Formula, Symmetry, Theory, Mean atomic volume [Å^3/atom], expt.
tetragonal La5AcIn2, I4/mmm, r2SCAN, 33.6, -
cubic KCaRhH6, F-43m, r2SCAN, 11.8, -
orthorhombic KPdBi, Cmcm, r²SCAN+rVV10, 27.4, -
rhombohedral NbSeBr, R3m, r²SCAN+D4, 24.0, -
monoclinic SnTa2O6, C2/c, r2SCAN, 13.0, SnTa2O6 (Cc): volume 12.85 Å³/atom (diffraction)
matlockite-type BaIF, -, r2SCAN, 29.3, volume 28.74 Å³/atom (diffraction)
CsCl-type NiSi, -, r2SCAN, 11.0, NiSi (Pnma): volume 12.09 Å³/atom (diffraction)
Nb4C2PS2, R3m, r²SCAN+rVV10, 14.9, -
rhombohedral RbNF6, R-3, r²SCAN+rVV10, 12.9, -
tetragonal CaPaPt4, I4mm, r2SCAN, 19.4, -
tetragonal Ta4NiBeH2, I422, r2SCAN, 12.0, -
tetragonal AgZnIn4, I422, r2SCAN, 22.2, -
orthorhombic SbF3, Ama2, rev-vdW-DF2, 16.2, volume 16.76 Å³/atom (diffraction)
orthorhombic BaCrTe2, Pmmn, r²SCAN+rVV10, 33.1, -
AcAl2H, P3m1, r2SCAN, 20.8, -
orthorhombic Ca6Y2NiGe, Amm2, r2SCAN, 34.6, -
1T'''-MoS2, -, r²SCAN+D4, 18.5, MoS2 (R3m): volume 17.68 Å³/atom (diffraction)
B2 MgTl, -, r2SCAN, 23.9, volume 23.88 Å³/atom (diffraction)
phenacite (Be2SiO4), -, r2SCAN, 8.8, "volume 8.75 Å³/atom (298 K, diffraction)"
B2 LuPd, -, r2SCAN, 20.1, volume 19.91 Å³/atom (diffraction)
tetragonal Co2AlSi3, P-4m2, r2SCAN, 13.0, -
rhombohedral LiAsO3, R3c, HSE06, 8.4, LiAsO3 (R-3): volume 9.48 Å³/atom (diffraction)
hexagonal Ac2Al2I, P63/mmc, r²SCAN+rVV10, 32.2, -
tetragonal KHCl2, I4/mcm, r2SCAN, 23.6, -
Na2WO4, Fd-3m, r2SCAN, 13.4, "volume 13.59 Å³/atom (298 K, diffraction)"
monoclinic KNaZnPb, P21/m, r²SCAN+rVV10, 30.6, -
tetragonal Ca2ScSi2, P4/mbm, r2SCAN, 23.9, -
Tl3AsO4, Imm2, r²SCAN+rVV10, 18.8, -
orthorhombic Cd3PI3, Pmm2, r²SCAN+rVV10, 35.2, -
Mn3NiH, P-4m2, r2SCAN, 10.8, -
Li6AlCrO4F4, P2/c, r²SCAN+U, 8.2, -
KBiO2, C2/c, HSE06, 19.7, volume 18.92 Å³/atom (diffraction)